1. Ba₂SH₂ [P-3m1, trigonal], pressurized to 3 GPa: DFT (r2SCAN) a-axis length 4.400 Å, c-axis length 7.188 Å, crystal density 4.253 g cm⁻³, average nearest-neighbor distance ⟨dNN⟩ 2.741 Å, smallest first-neighbour distance of barium 2.644 Å, maximum distance from Ba to its first-shell neighbors 2.694 Å
2. MnTeF [P3m1, trigonal], lattice fixed to that of MnSeF: r2SCAN+rVV10 average nearest-neighbor distance ⟨dNN⟩ 2.326 Å, ⟨dNN⟩ (Te site, 3-fold coordination) 2.755 Å
3. TiWCN [Pmn2₁, orthorhombic]: OFR2 N(E) within ~0.2 eV of EF 0.766 states/eV per atom
4. ScCo₂Sn [Fm-3m, cubic], pressurized to 15 GPa: DFT (r2SCAN) lowest q = 0 optical phonon frequency ν_opt (minus sign if imaginary) 223.0 cm^-1
5. Ti₂V₃Cr [R-3m, rhombohedral]: hybrid DFT (HSE06) theoretical energy band gap 0.00 eV
6. CaLaFe₂C₂ [Imma, orthorhombic]: PET-OMat-S (machine-learned potential) heat of formation -0.18 eV/atom
7. ordered GaP₀.₈Sb₀.₂ [R3m, rhombohedral], pressurized to 1.5 GPa: HISS+SOC average volume per atom 21.2 Å³/atom
8. scheelite-type CaMoO₄, ε = +3% along [110], all other strain components zero: DFT (r2SCAN) theoretical energy band gap 3.79 eV [measured: unstrained CaMoO4 (tetragonal scheelite, I41/a): band gap = 4.5 eV (single crystal, optical absorption)]